formula & symmetry & case & observed & functional & remark & result \\
\hline
LiThCuAs2 & P3m1 & - & - & DFT-HSE06 & - & calculated min. direct gap 1.46 eV; calculated band gap including spin-orbit coupling 0.82 eV \\
BaAl2O4 & P6322 & - & volume 14.82 Å³/atom (diffraction) & DFT-HSE06 & - & volume per atom 14.9 Å³ per atom \\
Y5IrTe4 & R-3m & - & - & r²SCAN+rVV10 & - & width of the energy window where the principal components of Re ε differ in sign 0.00 eV; metric chroma (C*) 7; CIE L* 56; a* value 0.00; b* value -7; plasma energy (minimum over polarisation directions) 2.21 eV \\
CsNa2Li2Cl5 & Amm2 & - & - & DFT-r2SCAN & - & electronic contribution to the dielectric constant 2.38; lowest optical phonon frequency ω_opt(Γ) 40 1/cm; highest zone-centre vibrational frequency including the LO shift 429 1/cm; mean wavenumber of the polar vibrational modes 115 1/cm \\
LuY2BeB5 & Amm2 & compare: mixture & - & RPBE & - & RPBE equilibrium volume 12.70 Å³ per atom; E_form (GGA-RPBE) -0.460 eV/atom \\
Cd3I4Cl2 & Pmmn & - & - & r²SCAN+rVV10 & - & lowest optical phonon frequency ω_opt(Γ) 21 1/cm; highest zone-centre vibrational frequency including the LO shift 221 1/cm; smallest principal static dielectric constant 6.17 \\
Nb3O2Cl5 & Pnnm & - & - & DFT-HSE06 & - & calculated VBM–CBM gap 1.76 eV \\
BeTiO3 & R3c & temperature: 600 & - & DFT-r2SCAN & - & largest principal value of the r2SCAN BTE lattice thermal conductivity tensor at 600 K 4.08 W/m·K; minimum over directions of the lattice thermal conductivity κ_l at 600 K from r2SCAN Boltzmann transport 3.80 W/m·K; κ_L,max/κ_L,min at 600 K (r2SCAN, BTE) 1.07; r2SCAN-BTE orientationally averaged lattice thermal conductivity at 600 K in the isotopically pure limit 3.99 W/m·K; mean phonon Γ/ω at 600 K (r2SCAN BTE) 7.9 %; r2SCAN BTE coherent share of κ_lat at 600 K 34 % \\
Rb5BrF4 & R-3m & - & - & DFT-HSE06 & - & calculated min. direct gap 4.95 eV \\
Hg2Mo2O7 & P-1 & share: 19 & - & PBE0 with 19% exact exchange & - & PBE0 bandgap (19% HF exchange) 3.58 eV \\
NaBaCoH6 & P4/nmm & - & - & DFT-r2SCAN & - & static ε_r 10.2 \\
ScCoP & Pnma & - & - & DFT-PBEsol & - & lowest Drude plasma frequency in any crystal direction 2.06 eV; largest principal plasma frequency 2.79 eV; RMS Fermi velocity v_F,rms 1.94 10⁵ m/s; resistivity scaling figure of merit ρ_0 × λ 17.1 10⁻¹⁶ Ω m²; ρλ figure of merit along the optimum axis 13.3 10⁻¹⁶ Ω m²; resistivity scaling figure of merit ρ_0 × λ (worst axis) 23.9 10⁻¹⁶ Ω m² \\
Pb4TeBr6 & Imm2 & - & - & r²SCAN+rVV10 & - & calculated VBM–CBM gap 1.95 eV \\
O3-NaTiS2 & R-3m & - & - & r²SCAN, from the optical spectrum & - & plasma frequency of the conduction electrons 1.66 eV \\
LiSc2In & Fm-3m & - & - & a learned potential, at 300 K with vibrations, on a structure that the potential relaxed and DFT didn't & - & finite-temperature volume V at 300 K (MLIP, vibrations included) 21.45 Å³ per atom \\
RaPb2Bi2Sb2 & R-3m & - & - & r²SCAN+rVV10 & - & magnetic moment per atom 0.00 μB per atom \\
Sc2PtAu & P4/mmm & - & - & DFT-r2SCAN & - & heat of formation -1.08 eV/atom \\
LiSrLaCl6 & P3 & - & - & r²SCAN+rVV10 & - & magnetic moment per atom 0.00 μB per atom \\
B2O3 & C2 & - & B2O3 (amorphous): static permittivity 3.2 (trace sodium oxide impurity) & r²SCAN+rVV10 & - & static ε_r 3.5 \\
Nb2SnC MAX phase & - & - & density 8.4 g/cm³ & DFT-r2SCAN & - & mass density 8.25 g cm⁻³; signed distance to the hull of all other phases (positive above) -34 meV/atom; energy of cohesion 6.42 eV/atom; density of states at the Fermi level 0.41 per eV per atom \\
ScBC & P63/mmc & - & - & DFT-r2SCAN & - & volume per atom 8.9 Å³ per atom \\
HgI4 & C222 & - & - & r²SCAN+rVV10 & - & ratio of the second-largest to the largest principal plasma energy 0.53 \\
TlCuI2 & I4/mcm & - & - & DFT-r2SCAN & - & electronic contribution to the dielectric constant 6.86 \\
Cs2PoI6 & Fm-3m & gap: HSE06, wavelength: 589, thickness: 500 & - & HSE06 (with PBE's spin-orbit coupling added) & - & calculated difference between the minimum direct and fundamental band gaps including spin–orbit coupling 0.00 eV \\
Ce2RuN4 & I4/mmm & - & - & DFT-r2SCAN & - & mass density 8.07 g cm⁻³; signed distance to the hull of all other phases (positive above) 117 meV/atom; energy of cohesion 5.78 eV/atom; density of states at the Fermi level 0.68 per eV per atom \\
Mg2PI & R-3m & - & - & r²SCAN+rVV10 & - & electron effective mass for density of states calculations 2.279 m_e; m*_e along the lightest axis 0.33 m_e; electron effective mass in the heaviest direction 4.048 m_e; interband spacing to the next-higher band at the electron band edge 0.14 eV; hole density-of-states effective mass 2.249 m_e; hole effective mass in the lightest direction 0.357 m_e \\
AuZnGe & F-43m & - & - & r²SCAN, for the best-conducting or the mean polarisation & above a zero of ε1 at 1.99 eV that is too damped to count & lowest plasmon resonance energy (max-conductivity or avg. polarization) 12.63 eV \\
Cs2NaIrF6 & Fm-3m & - & - & r²SCAN+rVV10 & - & heat of formation -2.58 eV/atom \\
K4CaZnSe4 & I222 & - & - & DFT-HSE06 & - & calculated VBM–CBM gap 3.14 eV \\
Li2CdSiO4 & Pmn21 & - & - & r²SCAN, for one domain at 0 K & - & abs(d_33) 9.4 pC/N \\
LiAlSiSe4 & I222 & - & - & r²SCAN+rVV10 & without LO-TO splitting & ω_max(Γ) 472 1/cm \\
MoO3 & Pc & - & MoO3 (Pnma): band gap 2.8 eV (powder, diffuse reflectance) & DD-r²SCANH with spin-orbit coupling & - & calculated VBM–CBM gap 4.05 eV \\